Task: estimate the DFT-PBE result for CoNiSi4 (P4/mmm, tetragonal) (-2% uniaxial strain along [001]).
Answer: unit-cell parameter a 3.836 angstrom, c lattice constant 5.278 angstrom, theoretical density 4.918 g/cm3, average nearest-neighbour interatomic distance 2.320 angstrom, shortest bond length from Si to its first coordination sphere 2.317 angstrom and maximum first-shell Si–neighbour separation r_max 2.712 angstrom

Task: estimate the DFT-PBEsol result for a sheet of BiSbI6.
Answer: unit-cell parameter a 7.508 angstrom, average nearest-neighbour interatomic distance 3.022 angstrom and thickness between the outermost atoms 3.573 angstrom

Q: What does DFT-PBEsol give for Al2PAs (P3m1) (-4.5% biaxial strain in the (11-20) plane)?
A: The unit-cell parameter a is 3.842 angstrom, the c lattice constant is 18.53 angstrom, the theoretical density is 3.231 g/cm3, the average nearest-neighbour interatomic distance is 2.348 angstrom, the shortest bond length from P to its first coordination sphere is 2.324 angstrom and the maximum first-shell P–neighbour separation r_max is 2.379 angstrom.

Q: What does DFT-PBEsol give for Sc12MnCoTe4 (P-62m)?
A: The unit-cell parameter a is 7.624 angstrom, the c lattice constant is 7.489 angstrom, the theoretical density is 5.126 g/cm3, the average nearest-neighbour interatomic distance is 2.796 angstrom, the shortest bond length from Co to its first coordination sphere is 2.584 angstrom and the maximum first-shell Co–neighbour separation r_max is 2.584 angstrom.

Task: estimate the DFT-PBE result for Ge7Si3 (R3m, rhombohedral).
Answer: unit-cell parameter a 4.012 angstrom, c lattice constant 49.09 angstrom, theoretical density 4.314 g/cm3, average nearest-neighbour interatomic distance 2.436 angstrom, shortest bond length from Ge to its first coordination sphere 2.433 angstrom and maximum first-shell Ge–neighbour separation r_max 2.496 angstrom

Q: What does DFT-PBEsol give for NbAsP (Cm, monoclinic) (at 4 GPa)?
A: The unit-cell parameter a is 9.043 angstrom, the length of lattice vector b is 3.272 angstrom, the c lattice constant is 13.28 angstrom, the theoretical density is 6.775 g/cm3, the average nearest-neighbour interatomic distance is 2.493 angstrom and the shortest bond length from Nb to its first coordination sphere is 2.534 angstrom.

Q: What does PBE+U give for EuZnGe (P63/mmc, hexagonal)?
A: The unit-cell parameter a is 4.326 angstrom and the c lattice constant is 18.10 angstrom.

Q: What does DFT-PBEsol give for Ru2Rh3Co3 (P3m1, trigonal) (+2% biaxial strain in the (0001) plane)?
A: The unit-cell parameter a is 2.688 angstrom, the c lattice constant is 16.46 angstrom, the theoretical density is 11.09 g/cm3, the average nearest-neighbour interatomic distance is 2.554 angstrom, the shortest bond length from Co to its first coordination sphere is 2.528 angstrom and the maximum first-shell Co–neighbour separation r_max is 2.688 angstrom.

Task: estimate the PBE+U result for Mn3B2HfO8 (Pmc21, orthorhombic).
Answer: unit-cell parameter a 3.380 angstrom, length of lattice vector b 9.437 angstrom and c lattice constant 9.888 angstrom

Q: What does DFT-PBEsol give for a two-dimensional structure of NbSeI2?
A: The unit-cell parameter a is 5.046 angstrom, the length of lattice vector b is 7.479 angstrom, the average nearest-neighbour interatomic distance is 2.557 angstrom, the thickness between the outermost atoms is 4.473 angstrom, the shortest bond length from Se to its first coordination sphere is 2.298 angstrom and the maximum first-shell Se–neighbour separation r_max is 2.298 angstrom.

Q: What does DFT-r2SCAN give for Y2PTe2S (P-3m1, trigonal) (at 8 GPa)?
A: The unit-cell parameter a is 3.774 angstrom, the c lattice constant is 10.87 angstrom, the theoretical density is 6.146 g/cm3, the average nearest-neighbour interatomic distance is 2.721 angstrom, the shortest bond length from P to its first coordination sphere is 2.794 angstrom and the maximum first-shell P–neighbour separation r_max is 2.794 angstrom.

Task: estimate the DFT-PBE result for PtPd5Si3 (Amm2, orthorhombic) (+0.75% uniaxial strain along [001]).
Answer: unit-cell parameter a 3.566 angstrom, length of lattice vector b 11.17 angstrom, c lattice constant 6.576 angstrom, theoretical density 10.29 g/cm3, average nearest-neighbour interatomic distance 2.472 angstrom and shortest bond length from Pt to its first coordination sphere 2.407 angstrom

Task: estimate the DFT-PBEsol result for PtNi3 (R-3m, rhombohedral) (no spin).
Answer: unit-cell parameter a 2.599 angstrom, c lattice constant 48.44 angstrom, theoretical density 13.05 g/cm3 and average nearest-neighbour interatomic distance 2.460 angstrom

Q: What does DFT-PBEsol give for Ti3VO8 (Cmmm)?
A: The unit-cell parameter a is 6.462 angstrom, the length of lattice vector b is 6.494 angstrom, the c lattice constant is 5.828 angstrom, the theoretical density is 4.380 g/cm3, the average nearest-neighbour interatomic distance is 1.925 angstrom and the shortest bond length from Ti to its first coordination sphere is 1.937 angstrom.

Task: estimate the DFT-PBEsol result for GeSi7 (Cm, monoclinic) (started as P1).
Answer: unit-cell parameter a 12.82 angstrom, length of lattice vector b 3.872 angstrom, c lattice constant 6.692 angstrom, theoretical density 2.734 g/cm3, average nearest-neighbour interatomic distance 2.358 angstrom and conventional unit-cell parameter β 100.1 deg

Task: estimate the DFT-PBE result for Ba2TiSnO6 (Fm-3m, cubic).
Answer: unit-cell parameter a 8.219 angstrom, theoretical density 6.427 g/cm3 and average nearest-neighbour interatomic distance 2.193 angstrom

Q: What does DFT-PBEsol give for Au5Ga (R32, rhombohedral)?
A: The unit-cell parameter a is 4.995 angstrom, the c lattice constant is 14.02 angstrom, the theoretical density is 17.34 g/cm3, the average nearest-neighbour interatomic distance is 2.859 angstrom, the shortest bond length from Ga to its first coordination sphere is 2.867 angstrom and the maximum first-shell Ga–neighbour separation r_max is 2.884 angstrom.

Measurements on Sr2RuO4 (I4/mmm) find a = 3.87, c = 12.74 Å (K2NiF4 type) and a density of 5.911 g/cm³ (K2NiF4 type).
Q: What does DFT-PBE give for layered perovskite Sr2RuO4 (I4/mmm)?
A: The unit-cell parameter a is 3.880 angstrom, the c lattice constant is 12.88 angstrom, the theoretical density is 5.828 g/cm3, the average nearest-neighbour interatomic distance is 2.128 angstrom, the shortest bond length from O to its first coordination sphere is 1.940 angstrom and the maximum first-shell O–neighbour separation r_max is 2.093 angstrom.

Q: What does DFT-PBEsol give for MgPbN2 (P3m1, trigonal) (at 12 GPa)?
A: The unit-cell parameter a is 3.417 angstrom, the c lattice constant is 5.506 angstrom, the theoretical density is 7.740 g/cm3, the average nearest-neighbour interatomic distance is 2.044 angstrom and the mean radius of the first coordination shell around the lead site is 2.072 angstrom.

Task: estimate the DFT-PBEsol result for GeSi3O8 (Immm, orthorhombic).
Answer: unit-cell parameter a 5.463 angstrom, length of lattice vector b 5.991 angstrom, c lattice constant 6.040 angstrom, theoretical density 4.786 g/cm3, average nearest-neighbour interatomic distance 1.778 angstrom and shortest bond length from O to its first coordination sphere 1.762 angstrom

Experiment gives BN (P63/mmc) a = 2.504, c = 6.6 Å (hexagonal, graphite-type) and a density of 2.27 g/cm³ (hexagonal, theoretical density).
Task: estimate the rev-vdW-DF2 result for hexagonal boron nitride.
Answer: unit-cell parameter a 2.512 angstrom, c lattice constant 6.584 angstrom, theoretical density 2.291 g/cm3, average nearest-neighbour interatomic distance 1.450 angstrom and minimum distance from B to any other atom 1.450 angstrom

When LaFeGe3 (I4mm) is measured, a = 4.368 Å (single crystal, 300 K, single-crystal X-ray diffraction).
Task: estimate the DFT-PBEsol result for LaFeGe3 (I4mm, tetragonal).
Answer: unit-cell parameter a 4.303 angstrom, c lattice constant 9.876 angstrom, theoretical density 7.496 g/cm3 and average nearest-neighbour interatomic distance 2.453 angstrom

Q: What does DFT (LDA) give for a sheet of Ti4S4Te3Se?
A: The unit-cell parameter a is 6.874 angstrom, the average nearest-neighbour interatomic distance is 2.473 angstrom, the thickness between the outermost atoms is 3.201 angstrom, the shortest bond length from Se to its first coordination sphere is 2.534 angstrom and the maximum first-shell Se–neighbour separation r_max is 2.534 angstrom.

In the lab, unstrained SrTiO3 (Pm-3m) shows a density of 5.13 g/cm³ (specific gravity). In the lab, unstrained SrTiO3 (cubic perovskite, Pm-3m) shows a = 3.91 Å.
Task: estimate the DFT-r2SCAN result for cubic SrTiO3 (Pm-3m) (-1.5% biaxial strain in the (111) plane).
Answer: unit-cell parameter a 3.881 angstrom, theoretical density 5.216 g/cm3, average nearest-neighbour interatomic distance 2.096 angstrom, shortest bond length from Sr to its first coordination sphere 2.721 angstrom, maximum first-shell Sr–neighbour separation r_max 2.767 angstrom and strain along the (111) plane normal 0.958 %